DFT results

Q: What does DFT-LDA give for cubic KTO (initial symmetry P4/mbm)?
A: The computed band gap is 2.00 eV.
In experiments on it, the band gap is 3.6 eV (powder, diffuse reflectance absorption spectroscopy).

Task: estimate the GGA-PBEsol result for intermetallic Al2Pb in P-3m1.
Answer: computed band gap 0.00 eV

Task: estimate the r2SCAN+D4 result for rhombohedral bismuth(III) selenide.
Answer: computed band gap 0.66 eV
Experiment gives Bi2Se3 (R-3m) a band gap of 0.27 eV (tetradymite, 298 K).

Task: estimate the GW (G₀W₀@PBE) result for antifluorite lithium selenide.
Answer: computed band gap 4.49 eV

Q: What does GGA-PBEsol give for moncheite (platinum ditelluride) (ε_biax = -1% in the (10-10) plane)?
A: The computed band gap is 0.00 eV.
In the lab, PtTe2 (1T monolayer, P-3m1) shows a band gap of 0.51 eV (monolayer, film, scanning tunneling spectroscopy).

Q: What does PBE0 give for ordered Bi2S1.5Te1.5 in R3m (ε_biax = -0.5% in the (0001) plane)?
A: The computed band gap is 1.19 eV.
Experiment gives unstrained Bi2S1.5Te1.5 (alloy, R-3m) a band gap of 0.2 eV (ARPES at 10-80 K).

Q: What does revPBE give for lithium aluminum disulfide (LiAlS2) in Pmmm?
A: The computed band gap is 0.76 eV.

Task: estimate the GW (G₀W₀@PBEsol) result for cubic BaZrO3 in Pm-3m (-1.2% uniaxial strain along [111]).
Answer: computed band gap 4.68 eV
When unstrained BaZrO3 (Pm-3m) is measured, the band gap is 4.93 eV (powder, diffuse reflectance).

Task: estimate the HSE06@PBE result for the indium aluminum antimonide InAl2Sb3 in P3m1 (uniaxial strain ∥ [0001]: +1%, transverse dimensions constant).
Answer: computed band gap 1.27 eV

Q: What does GGA-PBE give for mercury(I) chloride (HgCl) in I4_1/amd?
A: The computed band gap is 0.00 eV.
In experiments on HgCl (I4/mmm), the band gap is 3.5 eV.

Task: estimate the AM05 result for WMoO6 in Fm-3m (+0.5% uniaxial strain along [111]) (remark: doubtful: the gap is so narrow that the bands may be crossed or inverted).
Answer: computed band gap 0.05 eV

Task: estimate the HSEsol result for Cs2SnI6 in Fm-3m (+0.75% biaxial strain in the (001) plane).
Answer: computed band gap 0.63 eV